Calculated properties

When Cs2PbC14Bi6 (P-3, No. 147) is calculated with r2SCAN+rVV10, the ΔH_f is 0.00 eV/atom.
When CuSi2BN4 (Pmn2_1, No. 31) is calculated with HSE06 hybrid DFT, the net spin moment is 0.00 μB/atom.
We ran MS2 on Be5Cu (F-43m, No. 216) and found that its volume is 8.4 Å3/atom.
When Au3Li2 (P4_132, No. 213) is calculated with r2SCAN meta-GGA, the D_calc is 12.86 g/cc, the decomposition energy ΔE_d (compound minus competing phases) is 88 meV atom⁻¹, the crystal binding energy relative to isolated atoms is 3.07 eV/atom and the N(E_F) is 0.31 per eV per atom.
We ran r2SCAN meta-GGA on Al6Co8Sr2LiSi2 (P4/mmm, No. 123) and found that its ΔH_f is -0.45 eV/atom.
We ran r2SCAN meta-GGA on Co8Ge (I4/mmm) and found that its D_calc is 9.00 g/cc, its decomposition energy ΔE_d (compound minus competing phases) is 48 meV atom⁻¹, its crystal binding energy relative to isolated atoms is 4.61 eV/atom and its N(E_F) is 0.63 per eV per atom.
When AlGdO3 perovskite (Pnma, No. 62) is calculated with r2SCAN meta-GGA, the ΔH_f is -3.59 eV/atom. Experimentally, it has a formation enthalpy of -1785 kJ/mol, or -3.7001 eV/atom (perovskite, 298 K).
When the (001) surface of V2O3(SO4)2 (C2) is calculated with HSE06, as a correction to r2SCAN+rVV10, the IP_HSE06 is 10.56 eV and the hybrid-functional (HSE06) electron affinity at the most stable facet is 8.02 eV.
We ran r2SCANh on IrSn6Ga23O48 (Cm, No. 8) and found that its volume is 11.5 Å3/atom.
When MnIn17Ga18As35Se (Pm) is calculated with r2SCAN+rVV10, the modulus of elasticity in shear is 35 GPa and the elastic modulus (E) is 89 GPa.
We ran r2SCAN+rVV10 on Ga2ZnCl4 (P2_1/c, No. 14) and found that its modulus of elasticity in shear is 5 GPa and its elastic modulus (E) is 13 GPa.
When ZnRbSb (P4/nmm, No. 129) is calculated with r2SCAN+rVV10, the D_calc is 4.97 g/cc, the decomposition energy ΔE_d (compound minus competing phases) is 51 meV atom⁻¹, the crystal binding energy relative to isolated atoms is 2.20 eV/atom and the N(E_F) is 0.14 per eV per atom.
When ThTl2Te3 (P2_1/m, No. 11) is calculated with r2SCAN+rVV10, the net spin moment is 0.00 μB/atom.
We ran r2SCAN+rVV10 on ZnRh3Sr3 (Cmcm, No. 63) and found that its modulus of elasticity in shear is 28 GPa and its elastic modulus (E) is 74 GPa.
We ran HSE06 hybrid DFT on Sr11TlTe12O48 (P2, No. 3) and found that its computed energy band gap is 1.25 eV.
We ran r2SCAN meta-GGA on the (111) face of Sn2Ni (Fm-3m, No. 225) (no spin) and found that its E_vac − E_F is 4.33 eV.
When Lu2CaO4 (Pnma, No. 62) is calculated with an estimate of Ce³⁺'s light (PBEsol ΔSCF and a learned potential's force constants, scaled to measurement), the predicted energy of the 5d–4f luminescence of Ce³⁺ is 2.36 eV.
We ran r2SCANh on Ba4Fe3CrS8O32 (P-1, No. 2) and found that its r²SCANh bandgap E_g is 2.58 eV.
We ran r2SCAN with the RPA's correction on a neutral Al vacancy in Ni2AlB2 (Cmmm) and found that its Al vacancy formation energy with RPA correction is 0.91 eV.
When V2HfBaO8 (C2/m, No. 12) is calculated with r2SCAN meta-GGA, the self-trapping energy of the hole polaron is 0.67 eV and the depth of the in-gap state of the self-trapped hole is 1.84 eV.
We ran r2SCAN+rVV10 on the (10-1) surface of BiInS3 (P21/m) and found that its specific surface energy is 0.44 J/m^2.
When TiTe4 (P4/mcc, No. 124) is calculated with r2SCAN+rVV10, the net spin moment is 0.00 μB/atom.
We ran r2SCAN+rVV10 on Zr2SeS3 (Imm2, No. 44) and found that its D_calc is 4.12 g/cc, its decomposition energy ΔE_d (compound minus competing phases) is 11 meV atom⁻¹ and its crystal binding energy relative to isolated atoms is 5.71 eV/atom.
When Mo7Si16PO47N (P1, No. 1) is calculated with r2SCAN+U, the ΔH_f is -2.62 eV/atom.
We ran r2SCAN meta-GGA on chopinite Mg3P2O8 and found that its r2SCAN electronic dielectric constant is 2.54.
We ran r2SCAN+U on CaFeMoSb2(PO4)6 (R3) and found that its D_calc is 3.68 g/cc.
We ran r2SCAN meta-GGA on OsRa2O6 (P-3m1, No. 164) and found that its B_0 is 80 GPa.
We ran HSE06 hybrid DFT on Sr2LiSiCl (P6_3/mmc, No. 194) and found that its computed minimum direct band gap is 0.72 eV.
When V16Ni7O48 (P-1, No. 2) is calculated with r2SCAN+U, the volume is 11.0 Å3/atom.
We ran r2SCAN meta-GGA on TlTi11Ge11TaO48 (Amm2, No. 38) and found that its ΔH_f is -2.47 eV/atom.
When ReTeSe (F-43m) is calculated with r2SCAN+rVV10, the volume is 22.3 Å3/atom.
When TaMg2N3 (P2_1/c, No. 14) is calculated with r2SCAN meta-GGA, the ΔH_f is -1.32 eV/atom.